Compound  Space group  System  measured  Functional  Remark  Result
In6PAs5  P3m1  -1.2% (0001) biaxial strain  -  PET-OMAD-S (machine-learned potential)  -  lowest zone-centre optic mode frequency (negative when imaginary) 26.69 cm⁻¹
HoMn6Sn4Ge2  P6/mmm  -  -  DFT-PBE  -  volume 17 Å³/atom
Sc2YN3  P-3m1  -  -  PET-OMat-S (machine-learned potential)  -  elastic stiffness constant C44 132.0 GPa
NaCuH2S2  Pccm  -1% (010) biaxial strain  -  HSE03  -  calculated smallest valence-to-conduction band gap at the same k-point 2.764 eV
hafnium silicate  P63mc  -  -  rSCAN  -  calculated smallest valence-to-conduction band gap at the same k-point 5.332 eV
Ir3Al  P-3m1  -  -  SevenNet-0 (machine-learned potential)  -  volume 14 Å³/atom
ordered Sc0.8Al0.2N  R-3m  -1.2% (0001) biaxial strain  -  DFT-PBE  -  E(ε) − E(0) 5.046 meV per atom; mean in-plane stress σ∥ (positive = tensile) -6.222 GPa
Cd2SnGeO6  R3  -  -  HSE06@PBE  -  calculated smallest valence-to-conduction band gap at the same k-point 2.079 eV
ordered In1.5Al0.5O3  R3  -  -  DFT-PBE  -  cell parameter a 5.392 angstrom; cell length c 14.26 angstrom; volumetric mass density 6.485 g/cm^3; mean nearest-neighbour (NN) spacing 2.017 angstrom; shortest bond length from O to its first coordination sphere 1.935 angstrom; longest O–neighbour distance in the first coordination sphere 2.309 angstrom
La3YO6  P3m1  -3% [1-100] uniaxial strain  -  revPBE  doubtful  directional harmonic mean hole mass ⟨1/mh*⟩⁻¹ 2.019 mₑ
Pt2Ni2SiGe3  Pm  -  -  DFT (r2SCAN)  doubtful: it includes the strain energy of another functional's geometry  formation energy -0.4 eV/atom
HfGeSi2O8  P2  in the HfSnSi2O8 lattice  -  LAK  -  directional harmonic mean hole mass ⟨1/mh*⟩⁻¹ 2.559 mₑ
Ga3AlP2As2  Amm2  -  -  PET-OMat-S+D3(BJ) (machine-learned potential)  -  volume 21 Å³/atom
Hf2ZrRuN4  Pmmm  in the Hf2TiRuN4 lattice  -  DFT-PBE  -  mean nearest-neighbour (NN) spacing 2.187 angstrom; average distance from the Zr site to its 6 nearest neighbors 2.234 angstrom
FeCl2  P42/mnm  -2.4% biaxial strain in the (001) plane  unstrained FeCl2 (R-3m): saturation moment per atom = 1.467 μB (single crystal, in a saturating field, 4.2 K, saturation magnetisation above the metamagnetic transition)  LAK  not the ground state  magnetization M 1.3 μ_B/atom
ordered In0.5Ga0.5Sb  Pmn21  -  -  PET-OMat-S (machine-learned potential)  -  volume 33 Å³/atom
Zr3MoTi4Si8  Pmm2  -  -  revPBE  -  N(E) within ~0.4 eV of EF 0.618 states/eV per atom
HfNbTi2O8  Cmm2  -  -  DFT-PBEsol  -  maximum local spin moment 0.281 μB
BiTaC2  P63mc  -  -  PBE+D3(BJ)  -  volume 19 Å³/atom
ordered In0.125Al0.875N  P4/mmm  -  -  vdW-DF-C09  doubtful: it includes the strain energy of another functional's geometry  formation energy -1.4 eV/atom
Li2FeTe2  P-4m2  -  -  DFT (LDA)  not the ground state  N(E) within ~0.2 eV of EF 0.967 states/eV per atom; electron spin polarization in an energy window around EF -97.77 %; maximum local spin moment 3.153 μB
cadmium iodide  -  free-standing 2D crystal  -  DFT (LDA)  -  CBM effective mass 0.42 mₑ
MgMnZn8O10  P3m1  -  -  PBE+U  -  maximum local spin moment 4.560 μB
Ba4TlCdSn2  R-3m  on the lattice of Ba4HgCdSn2  -  DFT (r2SCAN)  -  calculated energy band gap 0.0 eV